Calculated properties

* cubic Cr6HgGe in Pm-3, #200: GGA-PBEsol volume 12.5 Å^3/atom
* cubic Pb4Se3S in Pm-3m, #221: PET-OMAD-S (machine-learned potential) volume 27.8 Å^3/atom
* ZrTa3C4 in Pm-3m: MACE-MPA-0 (machine-learned potential) volume 11.6 Å^3/atom
* γ-CuI in F-43m: GGA-PBEsol volume 26.2 Å^3/atom; vs measured: volume 27.74 Å³/atom (diffraction)
* Sc3In2N5 in C2/m: PET-OMat-S+D3(BJ) (machine-learned potential) volume 11.8 Å^3/atom
* tetragonal HfThSi2O8 in I-4m2, #119: DFT-LDA volume 11.8 Å^3/atom
* Al4AsP3 in P-43m: GFN1-xTB (tight binding) volume 21.4 Å^3/atom
* rhombohedral CoCu in R-3m, #166: EAM (force field) volume 11.4 Å^3/atom
* monoclinic MgV2O6 in C2/m, #12: r²SCAN volume 11.2 Å^3/atom; vs measured: volume 11.28 Å³/atom (diffraction)
* orthorhombic BaSrZrTiO6 in Pmm2, #25: SevenNet-0 (machine-learned potential) volume 13.9 Å^3/atom
* rhombohedral AlInGa2O6 in R3, #146: GGA-PBE volume 10.6 Å^3/atom
* triclinic Hf2ZrSnSe8 in P1, #1: PET-MAD-S 1.6 (machine-learned potential) volume 23.4 Å^3/atom